DFT results

We ran DFT (r2SCAN) on Ni6Ge2Si (P-62m) (+2% biaxial strain in the (0001) plane, other dimensions held) and found that its theoretical energy gap is 0.00 eV. When LuCuSn (P63/mmc) is calculated with PET-OMAD-S (machine-learned potential), the E$_f$ is -0.52 eV/atom. When Ta$_2$TiNi (P4mm) is calculated with WC, the density of electronic states g(E) within roughly 0.2 eV on either side of the Fermi level is 0.822 states/eV per atom and the average Fermi velocity is 2.145 10⁵ m/s. When VInF$_3$ (Pm$\bar{3}$m) is calculated with PBEsol+SOC, the maximum atom-resolved spin moment is 2.604 μB and the maximum on-site orbital magnetic moment (absolute value) is 0.039 μB. When AgIr$_7$ (P4/mmm) ((110) biaxial strain, ε = -1.5%) is calculated with DFT-PBEsol, the density of electronic states g(E) within roughly 0.2 eV on either side of the Fermi level is 0.841 states/eV per atom, the total energy per atom referenced to zero strain is 11.45 meV atom⁻¹ and the average of the two in-plane principal stresses (tension taken as positive) is -8.815 GPa. We ran DFT (r2SCAN) on CsNaPdH$_2$ (I4mm) ((001) biaxial strain, ε = -1.5%) and found that its total energy per atom referenced to zero strain is 1.241 meV atom⁻¹ and its average of the two in-plane principal stresses (tension taken as positive) is -0.602 GPa. When Au$_2$AgSn$_2$ (P3m1) (in the unit cell of Pd$_2$AgSn$_2$) is calculated with hybrid DFT (HSE06), the density of electronic states g(E) within roughly 0.2 eV on either side of the Fermi level is 0.351 states/eV per atom. We ran DFT-PBEsol on Ca$_2$TiPbO$_6$ (Fm$\bar{3}$m) (remark: without LO-TO splitting) and found that its top zone-centre optical mode is 836 1/cm. When Sn$_3$S$_2$Te (P$\bar{3}$m1) (in the unit cell of Pb$_3$S$_2$Te) is calculated with hybrid DFT (HSE06), the theoretical E$_g$^dir is 0.236 eV. When Cr$_4$C$_5$ (I4/m) is calculated with DFT-PBEsol, the volume is 8.6 A^3/atom. When CuPS3 (P42/mnm) is calculated with DFT-PBEsol, the theoretical energy gap is 1.15 eV. In the lab, it shows a band gap of 2.2 eV (298 K, UV-vis diffuse reflectance). When CuCrSe$_2$ (copper chromium diselenide) (R3m) (P = 15 GPa) is calculated with r2SCAN+rVV10, the net magnetic moment μ is 0.75 μB/atom. We ran MACE-MPA-0 (machine-learned potential) on LiBaInSb2 (I-4m2) (remark: without LO-TO splitting) and found that its top zone-centre optical mode is 268 1/cm. When Cu3Au-type Ni$_3$In (ε_[001] = -2.4%, uniaxial) is calculated with DFT-PBEsol (remark: without LO-TO splitting), the top zone-centre optical mode is 263 1/cm. We ran hybrid DFT (HSE06) on SrVF$_6$ (R$\bar{3}$m) (+2% (11$\bar{2}$0) biaxial strain, out-of-plane dimension fixed) (remark: doubtful: the cells may differ in a second way, such as a distortion that only some of them made, so their differences needn't come from the stated change; without LO-TO splitting) and found that its top zone-centre optical mode is 630 1/cm. When GaAl2N2Sb (P21) is calculated with DFT (LDA), the volume is 14.5 A^3/atom. We ran vdW-DF-C09 on LaYPtPd (F-43m) (remark: doubtful: it includes the strain energy of another functional's geometry) and found that its E$_f$ is -0.93 eV/atom. When InF (indium monofluoride) (I4/mmm) is calculated with rVV10, the lowest zone-centre optic mode frequency (negative when imaginary) is -33.03 1/cm. We ran DFT-PBEsol on Pb6S3Se2Te (P3m1) and found that its hole eff. mass (directional harmonic avg.) is 0.402 mₑ, its second-order elastic constant C$_{11}$ is 49.38 GPa, its second-order elastic constant C$_{12}$ is 52.12 GPa, its second-order elastic constant C$_{13}$ is 15.00 GPa and its second-order elastic constant C$_{33}$ is 102.8 GPa. When Nb$_4$Rh$_4$Sn$_3$Sb (P$\bar{4}$3m) ((111) biaxial strain, ε = +1%) is calculated with PET-OMat-S (machine-learned potential) (remark: without LO-TO splitting), the top zone-centre optical mode is 222 1/cm. We ran HSEsol on Mn$_2$CuGe (P4/mmm) (remark: doubtful: it relaxed to a cell whose proportions differ from the given one's by over 8%; without LO-TO splitting) and found that its top zone-centre optical mode is 236 1/cm. We ran optB88-vdW on La2PdCu (P4/mmm) and found that its bulk modulus is 63 GPa. When Na$_2$S$_2$O$_5$ (P2$_1$/m) is calculated with DFT (r2SCAN), the hole eff. mass (directional harmonic avg.) is 9.231 mₑ and the max. Γ phonon freq. (computed cell) is 1203 1/cm. We ran hybrid DFT (HSE06) on SrAgBi (I4$_1$md) and found that its volume is 31.8 A^3/atom. Measurements on SrAgBi (P63/mmc) find a volume of 29.10 Å³/atom (diffraction).